We ran DFT (r2SCAN) on intermetallic Sc₂MgAl₅ [#123] and found that its B_0 is 84 GPa.
When CaLa17Sc6O36 [P1] is calculated with DFT (r2SCAN), the crystallographic density D_x is 5.47 g/cc, the decomposition energy ΔE_d (compound minus competing phases) is 65 meV/atom, the cohesive energy is 6.91 eV per atom and the Fermi-level density of states is 0.35 per eV per atom.
When intermetallic LiNb₈Rh₂₃ [#123] is calculated with DFT (r2SCAN), the rigidity modulus is 145 GPa and the modulus of elasticity in tension is 367 GPa.
We ran DFT (r2SCAN) on intermetallic NbSn [#62] and found that its rigidity modulus is 38 GPa and its modulus of elasticity in tension is 103 GPa.
We ran DFT (r2SCAN) on the (021) facet of intermetallic Sc₅Rh₂Al₄ [#55] and found that its vacuum work function is 3.52 eV.
We ran G0W0 with spin-orbit coupling on Bi₂SeS₂ [#62] and found that its calculated energy gap is 1.25 eV.
When the (100) surface of As4Se4 [P21/c] is calculated with r2SCAN+rVV10, the surface energy σ is 0.19 J m⁻².
When intermetallic MnGaAl [#38] is calculated with r2SCAN, from the Fermi surface, the mean free-carrier plasma frequency ω_pl is 3.14 eV.
We ran hybrid DFT (HSE06) on the indium aluminum antimonide InAl₃Sb₄ [#215] and found that its calculated E_g^dir is 1.51 eV.
We ran DFT (r2SCAN) on intermetallic CaGaSn [#194] and found that its E_form is -0.59 eV per atom.
We ran DFT (r2SCAN) on intermetallic La₂PdCu₅ [#11] (elements: metals) and found that its lowest formation energy of an A_B + B_A antisite defect pair is 0.00 eV.
When the nickel gallium oxide NiGaO₃ [#2] is calculated with r2SCAN+U, the volume is 9.4 A^3/atom.
When cubic BZO is calculated with G₀W₀@r2SCAN, the calculated G₀W₀ gap is 5.15 eV. Experimentally, it has a band gap of 4.8 eV (cubic perovskite, powder, UV-visible spectroscopy).
We ran r2SCAN+U+rVV10 on the copper cadmium fluoride CuCdF₄ [#140] and found that its E_form is -2.21 eV per atom.
When the (0001) facet of lithium strontium orthosilicate (Li₂SrSiO₄) [#152] is calculated with DFT (r2SCAN), the surface energy σ is 1.19 J m⁻².
When the scandium indium sulfide Sc₃InS₆ [#43] is calculated with r2SCAN+rVV10, the rigidity modulus is 38 GPa and the modulus of elasticity in tension is 94 GPa.
We ran DFT (r2SCAN) on the (121) facet of parakeldyshite (ZrNa₂Si₂O₇) [#2] and found that its surface energy σ is 1.11 J m⁻².
We ran r2SCAN+U on the lithium molybdenum oxide LiMoO₃ [#9] (remark: the magnetic order is undecided) and found that its largest atomic magnetic moment is 0.49 μ_B, its μ_0M_s is 0.00 T and its energy of the lowest non-ferromagnetic order relative to the ferromagnetic state is 0.0 meV per magnetic atom.
We ran r2SCAN+rVV10 on Rb3Au3Sb2 [R-3m] and found that its B_0 is 22 GPa.
When Ag2HgGeTe3S [P1] is calculated with r2SCAN+rVV10, the B_0 is 37 GPa.
When AlCdSbSe [#160] is calculated with DD-RSH-CAM with spin-orbit coupling, the calculated excess of the smallest direct bandgap over the fundamental bandgap at the DD-RSH-CAM level is 0.00 eV.
When the (112̄6) facet of manganese chromium selenide Mn₃CrSe₆ [#148] is calculated with DFT (r2SCAN) (remark: on (11−26), next to Mn), the DFT-r2SCAN energy of side-by-side H₂ dissociation products is 1.79 eV.
When a neutral S vacancy in NaNbS2 [P63/mmc] (S-rich) is calculated with DFT (r2SCAN), the defect formation enthalpy ΔH_f is 4.16 eV.
When SbTe₂ [#164] is calculated with r2SCAN+rVV10, the E_form is -0.04 eV per atom.
We ran r2SCAN+rVV10 on Ag8Au3 [C2/m] (remark: 56% if the elements aren't told apart) and found that its surface area fraction of the dominant form on the equilibrium crystal shape is 30 %.
We ran DFT (r2SCAN) on the magnesium boride MgB [#166] and found that its surface energy of the most stable facet and termination in the B-rich limit is 0.74 J m⁻² and its Φ (lowest-energy face, lowest-energy termination, B-rich limit) is 3.95 eV.
We ran DFT (r2SCAN) on the strontium zirconium oxide Sr₂Zr₇O₁₆ [#148] and found that its B_0 is 187 GPa.
We ran r2SCAN+rVV10 on the (011̄5) facet of bismuth selenide Bi₈Se₃ [#166] and found that its surface energy σ is 0.49 J m⁻².
We ran DFT (r2SCAN) on C6Te2F12 [P21/c] and found that its rigidity modulus is 4 GPa and its modulus of elasticity in tension is 9 GPa.
When the cadmium uranium fluoride CdUF₆ [#225] is calculated with r2SCAN+rVV10 (remark: the magnetic order is undecided), the magnetic moment per atom is 0.25 μ_B/atom.
We ran DFT (r2SCAN) on the sodium erbium chloride NaErCl₄ [#13] and found that its rigidity modulus is 10 GPa and its modulus of elasticity in tension is 27 GPa.
We ran DFT (r2SCAN) on the (101̄0) facet of vanadium hemicarbide (V₂C) [#164] and found that its surface energy σ is 3.54 J m⁻².